First-principles data

Formula  Symmetry  Theory  Volume [Å³/atom]  observed
MnPtZn  Pnma, #62  r2SCAN  14  -
Ni<sub>7</sub>In<sub>2</sub>Si<sub>8</sub>O<sub>26</sub>  P1, #1  HSE06  10  -
TmOI (thulium oxide iodide)  P4/nmm, #129  PBE  26  volume = 23.08 Å³/atom (diffraction)
CsWF7  R3m  PBE  20  -
FeIrO<sub>4</sub>  I4<sub>1</sub>md, #109  r2SCAN+U  11  -
RbAuSeO<sub>4</sub>  P2<sub>1</sub>/m, #11  r2SCAN+rVV10  18  -
Sm<sub>3</sub>AuO<sub>6</sub>  P-1, #2  r2SCAN  14  volume = 14.46 Å³/atom (diffraction)
YBi<sub>3</sub>Se<sub>3</sub>S<sub>3</sub>  C2/m, #12  r2SCAN+rVV10  28  -
La<sub>2</sub>FeCrO<sub>6</sub>  P2<sub>1</sub>/c, #14  r2SCAN+rVV10  12  -
HoAl  Pbcm, #57  PBE  23  -
MoAlSi  P3112  r2SCAN  14  -
Na3Al(BO3)2  P-3m1  r2SCAN  11  -
KAgPdCl6  R3  r2SCAN+rVV10  25  -
Cu<sub>4</sub>SiAs<sub>3</sub>P<sub>5</sub>  P-1, #2  HSE06  18  -
ZrVSi  I4/mmm, #139  PBE  16  ZrVSi (P4/nmm): volume = 16.41 Å³/atom (diffraction)
K2La3Te4  P-3m1  r2SCAN+rVV10  40  -